[r²SCAN] orthorhombic NiLuP (Pnma, #62): cell volume per atom = 15.0 Å3/atom
[r²SCAN+rVV10] trigonal Cs3Sb2I3Br6 (P3m1, #156): cell volume per atom = 39.6 Å3/atom
[r²SCAN+D4] triclinic S2O3Cl4 (P-1, #2): cell volume per atom = 22.4 Å3/atom
[r²SCAN+rVV10] tetragonal Hg3K4O4 (P4/mmm, #123): cell volume per atom = 22.2 Å3/atom
[r²SCAN+U] monoclinic MnCuP2O7 (C2, #5): cell volume per atom = 11.2 Å3/atom
[r²SCAN+U+rVV10] rhombohedral RuMnBr6 (R3, #146): cell volume per atom = 27.4 Å3/atom
[r²SCAN+rVV10] Bi2OCl2F2 (P21/m): cell volume per atom = 17.8 Å3/atom
[r²SCAN+D4] SiCl4 (P21/c): cell volume per atom = 28.3 Å3/atom
[r²SCAN] monoclinic VLiK2O4 (C2/m, #12): cell volume per atom = 15.0 Å3/atom [lab value: volume = 15.24 Å³/atom (diffraction)]
[PBE] monoclinic TlCs2Br3 (C2/m, #12): cell volume per atom = 46.2 Å3/atom
[PBE] vacancy-ordered double perovskite Rb2TeI6 (P4/mnc, #128): cell volume per atom = 46.9 Å3/atom
[r²SCAN+rVV10] triclinic AgRb2PS4 (P-1, #2): cell volume per atom = 26.6 Å3/atom
[r²SCAN] NiRh2Se4 (C2/m): cell volume per atom = 18.4 Å3/atom [lab value: volume = 17.74 Å³/atom (diffraction)]
[r²SCAN] tetragonal SnInRuMg (P42nm, #102), non-spin-polarized: cell volume per atom = 21.5 Å3/atom
[PBE] tetragonal CsBF4 (I41/amd, #141): cell volume per atom = 18.5 Å3/atom [lab value: CsBF4 (Pnma): volume = 18.12 Å³/atom (diffraction)]
[r²SCAN] orthorhombic ReO2, non-spin-polarized: cell volume per atom = 10.4 Å3/atom [lab value: ReO2 (Pbcn): volume = 10.41 Å³/atom (diffraction)]